Calculated properties

When Ga1 Mg1 Ti2 (I-4m2) is calculated with PBEsol, the density of states within about 0.2 eV of the Fermi level is 1.225 states/eV per atom and the mean Fermi velocity is 1.935 10⁵ m/s.
When Al3 Co3 Nb2 (P4mm) (+0.75% uniaxial strain along [110]) is calculated with PET-MAD-S 1.6 (machine-learned potential), the energy relative to the unstrained cell is 0.685 meV/atom and the uniaxial stress, positive in tension is 2.099 GPa.
When Cr2 Ru1 (Fd-3m) (at 4.5 GPa) is calculated with SCAN, the volume is 11.7 Å³/atom.
When Nb2 O6 Sr1 (Pmma) is calculated with AM05, the calculated smallest direct gap is 2.545 eV. As measured, Nb2 O6 Sr1 (P21/c) has a band gap of 4.18 eV (powder, UV-vis diffuse reflectance absorption edge).